Simulation summary

compound & space group & functional & theoretical band gap [eV] & measured \\
\hline
HfTi7(CO3)16 & P-1 & r²SCANh & 3.28 & - \\
clinopyroxene MgGeO$_{3}$ & - & DFT-HSE06 & 4.59 & MgGeO3 (Pbca): optical gap = 5.68 eV (polycrystal, 295 K, diffuse reflectance) \\